Ga3AlP4 in #156; GGA-PBE; lattice parameter a 3.882 angstrom; c-axis length 12.78 angstrom
Al3Ag in #221, (111) facet, d_slab = 18.8 Å; WC (remark: doubtful); density of states within about 0.2 eV of the Fermi energy 0.408 states/eV per atom
ZrSeTe in #156, nanosheet, 2-layer-thick film; DFT-LDA (remark: doubtful); work function 5.22 eV
CaCu5 in #191; r2SCAN meta-GGA; lattice parameter a 5.068 angstrom; c-axis length 3.993 angstrom; vs observed: a = 5.082, c = 4.078 Å
MgNb2O5 in Cmcm; GGA-PBE (remark: doubtful: the gap is so narrow that the bands may be crossed or inverted); calculated direct band gap 0.198 eV
MgZnO2 in #160, Mg_Zn⁰ defect, 28-atom simulation cell; HSE06@PBE; calculated maximum bandgap in the neighbourhood of the Fermi energy 3.714 eV; calculated highest occupied to lowest unoccupied eigenvalue gap 3.714 eV; vs observed: Mg0.5Zn0.5O (alloy): band gap 4.5 eV (film)
ZnSiCS in R3m, (11-20) surface, 9.9 Å film; GGA-PBEsol; CBM depth below vacuum 4.01 eV
MnSnSb2O8 in #12; GGA-PBE; calculated band gap 0.00 eV
Ga2Al3As5 in Cm; PET-MAD-S 1.6 (machine-learned potential); formation energy per atom -0.55 eV/atom
SnGe2O6 in #15, Bi_Sn defect, 1 out of 4; GGA-PBEsol; calculated maximum bandgap in the neighbourhood of the Fermi energy 1.691 eV; calculated highest occupied to lowest unoccupied eigenvalue gap 0.000 eV
CoNiSi4 in R-3m, (11-20) surface, 7.5 Å film; WC (remark: doubtful: it includes the strain energy of another functional's geometry); γ_surf 1.73 J m⁻²
TiTaSi2 in #71, (100) facet, d_slab = 8.9 Å; GGA-PBE; work function 4.04 eV